DFT results

Task: estimate the MACE-MPA-0 (machine-learned potential) result for Al4 As4 Hg1 S1 in R3m, No. 160.
Answer: lowest optical phonon at the zone centre (negative if imaginary) 22.49 cm⁻¹

Task: estimate the rVV10 result for 2H-NbSe2 in P63/mmc (+4.5% biaxial strain in the (0001) plane).
Answer: density of states within about 0.2 eV of the Fermi level 1.140 states/eV per atom, energy relative to the unstrained cell 45.75 meV/atom and mean in-plane stress, positive in tension 6.500 GPa

Task: estimate the SevenNet-0 (machine-learned potential) result for KGaC2O6 in R-3.
Answer: lowest optical phonon at the zone centre (negative if imaginary) 103.0 cm⁻¹

Task: estimate the r²SCAN result for Cu2 Ga1 In1 Te4 in I-4, No. 82.
Answer: density 5.488 g/cm³, mean distance to the nearest neighbour 2.517 Å, lattice constant a 6.137 Å, lattice constant c 13.21 Å and mean distance from the Te site to its 3 nearest neighbours 2.653 Å

Task: estimate the SevenNet-0 (machine-learned potential) result for full-Heusler Co2FeAl (uniaxial [111] strain of -1.5%).
Answer: volume 11.5 Å³/atom

In experiments on ZrO2 (phase not stated) at ambient pressure, the density is 5.7 g/cm³ (298 K).
Task: estimate the r²SCAN result for rutile-type ZrO2 in P42/mnm (at 8 GPa).
Answer: lattice constant a 4.801 Å, lattice constant c 3.238 Å, density 5.484 g/cm³, mean distance to the nearest neighbour 2.073 Å, shortest distance from O to its first shell of neighbours 2.073 Å and longest distance from O to its first shell of neighbours 2.090 Å

Task: estimate the MS2 result for BeCd3Te3Se in R3m (remark: doubtful: it includes the strain energy of another functional's geometry).
Answer: energy of formation -0.43 eV/atom

Task: estimate the GGA-PBEsol result for PtAuBi3 in P21/m.
Answer: energy of formation -0.14 eV/atom

Q: What does HSE give for Ca1 Ge2 Se4 Sr1 in P2/m, No. 10 ((001) in-plane biaxial strain of +1.2%)?
A: The calculated smallest direct gap is 1.932 eV.

Task: estimate the AM05 result for KTlPbI4 in Cm.
Answer: transverse speed of sound in a polycrystal 1.084 km/s and elastic Debye temperature 101.7 K

Task: estimate the GGA-PBEsol result for Al1 Ga1 In3 N5 in R3m, No. 160 (biaxially strained by +3% in the (10-10) plane, cell otherwise fixed).
Answer: lowest optical phonon at the zone centre (negative if imaginary) 59.73 cm⁻¹

Task: estimate the PET-MAD-S 1.6+D3(BJ) (machine-learned potential) result for Ge1 Si6 Sn3 in R3m, No. 160.
Answer: bulk modulus 64 GPa

Q: What does DFT-LDA give for CsInTe2 in C2?
A: The mean electron mass is 0.93 m_e.

Q: What does r²SCAN give for Bi5SbO8S in P1 (remark: doubtful: the cell and its end members may not have kept one structure)?
A: The energy of mixing from Bi6O8S and Sb6O8S in the R-3 structure is -7.533 meV/atom.

Task: estimate the rVV10 result for Pt2 Se4 Te2 Ti1 in P-3m1, No. 164 ([11-20] axis strained by +2%, remaining dimensions unchanged).
Answer: net moment 0.03 μB/atom

Q: What does GGA-PBEsol give for Al1 Ge1 K1 in P-6m2, No. 187?
A: The calculated band gap is 0.24 eV.

Q: What does r²SCAN give for Ag3 Nb1 S2 Se1 Te1 in Cm, No. 8?
A: The static permittivity is 5.8.

Q: What does MACE-MPA-0 (machine-learned potential) give for SnGe5Si2 in Amm2?
A: The energy of formation is 0.05 eV/atom.

Task: estimate the HSE result for Cd2 Hf1 O4 in C2/m, No. 12.
Answer: calculated smallest direct gap 3.341 eV

Task: estimate the rVV10 result for TiSn2S5Se in P3m1.
Answer: bulk modulus 38 GPa

Q: What does r²SCAN+rVV10 give for Al1 Si1 Te3 in P-31m, No. 162?
A: The density is 4.987 g/cm³, the mean distance to the nearest neighbour is 2.530 Å, the lattice constant a is 6.863 Å, the lattice constant c is 7.149 Å and the mean distance from the Al site to its 6 nearest neighbours is 2.839 Å.

Q: What does HISS give for Cl3 Hg1 I1 Pb2 in Cm, No. 8?
A: The volume is 39.8 Å³/atom.

Q: What does r²SCAN+rVV10 give for Nb5 Se12 Ta1 Zr2 in P1, No. 1?
A: The calculated smallest direct gap is 0.736 eV.

Q: What does GGA-PBEsol give for Cl2 Li5 N1 in R-3m, No. 166?
A: The lowest optical phonon at the zone centre (negative if imaginary) is 104.8 cm⁻¹, the mean lattice thermal conductivity at 300 K is 2.441 W/(m K), the lattice thermal conductivity across the c axis at 300 K is 2.764 W/(m K), the lattice thermal conductivity along the c axis at 300 K is 1.796 W/(m K) and the mean lattice thermal conductivity at 300 K with a single isotope of each element is 2.466 W/(m K).

In the lab, unstrained NiCN2 (P63/mmc) shows a volume of 9.98 Å³/atom (293 K, diffraction).
Q: What does r²SCAN give for NiCN2 in R-3m (-4.5% biaxial strain in the (0001) plane)?
A: The volume is 9.1 Å³/atom.

Q: What does GGA-PBEsol give for 3C-aluminium nitride?
A: The highest zone-centre vibration of the computed cell is 716.2 cm⁻¹.

Q: What does MACE-MPA-0 (machine-learned potential) give for Hf3 Mg1 O4 in Pm-3m, No. 221 (fixed MgHf3N4 cell)?
A: The lowest optical phonon at the zone centre (negative if imaginary) is -84.19 cm⁻¹.

Task: estimate the DFT-LDA result for Ag4 Br2 Cl1 I1 in I-4, No. 82.
Answer: energy of formation -0.43 eV/atom

Task: estimate the PET-OMat-S (machine-learned potential) result for Al3 Mo1 Y2 in R-3m, No. 166.
Answer: lowest optical phonon at the zone centre (negative if imaginary) 112.6 cm⁻¹

As measured, AgMnO2 (C2/m) has a band gap of 1.43 eV (powder, indirect optical transition).
Q: What does HSE give for AgMnO2 in P2/c?
A: The calculated band gap is 0.00 eV.

Task: estimate the GGA-PBEsol result for Bi1 Cs1 Li4 Rb1 Sb1 in Pmm2, No. 25.
Answer: bulk modulus 16 GPa

Task: estimate the HSE result for MgZn2Sb2 in P-3m1 (remark: doubtful: it includes the strain energy of another functional's geometry).
Answer: energy of formation -0.21 eV/atom